DFT results

Task: estimate the r2SCAN+rVV10 result for AgHg₂O₂F (C2/m, no. 12).
Answer: volume 17 Å3/atom

Q: What does HSEsol give for RbZnAs (P63/mmc)?
A: The volume is 28 Å3/atom.

Task: estimate the r2SCAN+U result for Sr3NiCoO5 (C2/c).
Answer: volume 14 Å3/atom

Q: What does HSE06 give for LiLaTiO4 (P4/nmm)?
A: The volume is 12 Å3/atom.
Experimentally, it has a volume of 12.28 Å³/atom (diffraction).